Computed values

| Compound | Space group | experimental value | Theory | Volume [Å³/atom] |
|---|---|---|---|---|
| Ni4RhH4 | I4/m | - | DFT (r2SCAN) | 7.2 |
| Ba2Pa2O7 | R-3m | - | DFT (r2SCAN) | 23.6 |
| K2Ag2F5 | P2_1/m | - | DFT (r2SCAN) | 17.4 |
| Li4CuCl5 | P2/c | - | DFT (r2SCAN) | 17.8 |
| Li3Y5W2B20 | Cmmm | - | DFT (r2SCAN) | 10.4 |
| ErMg2 Laves phase | - | volume = 25.20 Å³/atom (diffraction) | DFT (PBE) | 25.5 |
| RbCu2I3 | Pnma | - | r²SCAN+rVV10 | 32.9 |
| Mg3Mn2ZnP4 | P3m1 | - | r²SCAN+rVV10 | 17.7 |
| CsTlSe | P6_3mc | - | DFT (PBE) | 42.7 |
| Cs2Te | Pnma | - | r²SCAN+rVV10 | 48.5 |
| Li4SeO5 | C2/c | - | hybrid DFT (HSE06) | 9.6 |
| Li11Sr2O3N3 | P-6m2 | - | DFT (r2SCAN) | 10.3 |
| LiCo3O4 | P-3m1 | - | r²SCAN+U | 9.7 |
| marcasite-type MnSb2 | - | - | r²SCAN+rVV10 | 23.7 |
| FeNi3Al2Si2 | P1 | - | DFT (r2SCAN) | 11.4 |
| Tl2HgPdF6 | Fm-3m | - | DFT (r2SCAN) | 17.2 |